{"compound": "Ag2In", "space_group": "Cmcm", "method": "r²SCAN-L", "volume [Å³ per atom]": 19.4}
{"compound": "Al6Si5", "space_group": "R-3c, No. 167", "method": "GGA-PBEsol", "volume [Å³ per atom]": 19.0}
{"compound": "SrIn2SnO6", "space_group": "R3", "method": "SevenNet-l3i5 (machine-learned potential)", "volume [Å³ per atom]": 14.2}
{"compound": "chalcopyrite CdSiAs2", "space_group": "I-42d", "method": "GGA-PBEsol", "volume [Å³ per atom]": 23.8}
{"compound": "LuCdNO", "space_group": "Pmma, No. 51", "method": "r²SCAN+D4", "volume [Å³ per atom]": 15.1}
{"compound": "ordered Sc0.75Al0.25N", "space_group": "I4/mmm, No. 139", "system": "(001) in-plane biaxial strain of +1%", "method": "r²SCAN", "volume [Å³ per atom]": 10.9}
{"compound": "In2ZnRh2La", "space_group": "Cccm, No. 66", "method": "r²SCAN+SOC", "volume [Å³ per atom]": 20.3}
{"compound": "GaFe3Si2", "space_group": "P4/mmm, No. 123", "method": "GGA-PBEsol", "volume [Å³ per atom]": 10.6}
{"compound": "Ca2Sr2BaO5", "space_group": "C2/m, No. 12", "method": "GGA-PBEsol", "volume [Å³ per atom]": 16.2}
{"compound": "Ta3W2Mo", "space_group": "Cmm2", "method": "HISS", "volume [Å³ per atom]": 16.7}
{"compound": "Pd2NiTi3Ge3", "space_group": "Amm2, No. 38", "system": "ε_[100] = +3%, uniaxial", "method": "r²SCAN+SOC", "volume [Å³ per atom]": 15.1}
{"compound": "VTa5", "space_group": "P4/mmm, No. 123", "system": "ε_[110] = +3%, uniaxial", "method": "HISS", "volume [Å³ per atom]": 17.5}
{"compound": "SnCd3Se4", "space_group": "Pm-3m, No. 221", "method": "GGA-PBEsol", "volume [Å³ per atom]": 23.2}
{"compound": "chalcopyrite GaCuSe2", "method": "CHGNet 0.3.0+D3(BJ) (machine-learned potential)", "volume [Å³ per atom]": 21.6, "experimental value": "volume 21.76 Å³/atom (293 K, diffraction)"}
{"compound": "MgCd2O3", "space_group": "P3m1", "method": "vdW-DF", "volume [Å³ per atom]": 16.1}
{"compound": "Pt3W", "space_group": "P4/mmm, No. 123", "method": "EAM (force field)", "volume [Å³ per atom]": 15.7}
{"compound": "AlGa2P2As", "space_group": "P3m1, No. 156", "system": "(0001) in-plane biaxial strain of +3.6%", "method": "PBEsol+D3(BJ)", "volume [Å³ per atom]": 22.0}
{"compound": "CaZnGa", "space_group": "P63/mmc", "system": "at 0.5 GPa", "method": "SevenNet-l3i5 (machine-learned potential)", "volume [Å³ per atom]": 21.2}
{"compound": "Mn2PtNi9", "space_group": "P-3m1", "method": "HSE", "volume [Å³ per atom]": 12.2}
{"compound": "Mg2STe", "space_group": "P3m1", "method": "PET-OMat-S (machine-learned potential)", "volume [Å³ per atom]": 28.3}
{"compound": "Fe2P-type Pt2Ge", "method": "HSE", "volume [Å³ per atom]": 15.3}
{"compound": "Zn3Au2", "space_group": "P-3m1, No. 164", "method": "r²SCAN", "volume [Å³ per atom]": 17.2}
{"compound": "FeO4", "space_group": "I-42m, No. 121", "system": "pressure: 6 GPa", "method": "PET-OMat-S+D3(BJ) (machine-learned potential)", "volume [Å³ per atom]": 11.1}
{"compound": "ScLaC", "space_group": "Pmmn, No. 59", "method": "PET-OMat-S (machine-learned potential)", "volume [Å³ per atom]": 23.1}
{"compound": "Sc3Se2Te2", "space_group": "C2/m, No. 12", "method": "HSE", "volume [Å³ per atom]": 25.7}
{"compound": "Au3Si", "space_group": "Pmmm", "method": "r²SCAN", "volume [Å³ per atom]": 17.2}
{"compound": "SnGe4", "space_group": "Imma", "system": "+1.2% biaxial strain in the (100) plane", "method": "HSE", "volume [Å³ per atom]": 25.7}
{"compound": "LiZn2GaS4", "space_group": "I-42m", "system": "at 5 GPa", "method": "r²SCAN0", "volume [Å³ per atom]": 18.3}
{"compound": "Ti4C3", "space_group": "Cmmm, No. 65", "method": "r²SCAN", "volume [Å³ per atom]": 11.5}
{"compound": "Al2LaSb", "space_group": "P4/mmm, No. 123", "method": "GGA-PBEsol", "volume [Å³ per atom]": 23.2}
{"compound": "CdSiN2", "space_group": "I-42d, No. 122", "system": "(001) in-plane biaxial strain of -1.2%", "method": "GGA-PBEsol", "volume [Å³ per atom]": 11.7}
{"compound": "As4Te3", "space_group": "R-3m, No. 166", "system": "pressure: 1.5 GPa", "method": "rVV10", "volume [Å³ per atom]": 26.6}